First-principles data

According to SevenNet-0 (machine-learned potential), ordered SrTe0.75Se0.25 (#221) (at the lattice parameters of Ca4Te3Se) has a Hill shear modulus of 24.71 GPa, an E_VRH of 66.51 GPa, an elastic modulus C11 of 148.1 GPa, an elastic modulus C12 of 33.87 GPa, an elastic modulus C44 of 12.97 GPa and a Hill-averaged Poisson ratio of 0.346.
At the PET-OMAD-S (machine-learned potential) level, HfTi2C2N (#164) shows a bulk modulus K of 247 GPa.
According to GGA-PBE, rock salt LiH has a cell volume per atom of 8.0 Å^3/atom. Experimentally, LiH (Fm-3m) has a volume of 8.16 Å³/atom (diffraction).
According to DFT-LDA, Au2NiAg (#216) has a Fermi velocity averaged over the Fermi surface of 6.299 10⁵ m/s.
According to GW (G0W0 from LDA), Rb2S (#194) (at the lattice parameters of K2S) has a computed lowest direct bandgap of 4.541 eV.
At the r²SCAN level, HfZrFeAl (#216) shows a N(E) within ~0.2 eV of EF of 1.304 states/eV per atom and a Fermi velocity averaged over the Fermi surface of 1.940 10⁵ m/s.
At the GGA-PBEsol level, Ba2SnPbO6 (#123) (remark: doubtful) shows a N(E) within ~0.2 eV of EF of 0.045 states/eV per atom.
At the PET-OMat-S+D3(BJ) (machine-learned potential) level, ordered Ta0.5Nb0.5Sb (#9) shows a polycrystalline shear wave velocity of 2.517 km/s and a Debye characteristic temperature from elastic data of 304.4 K.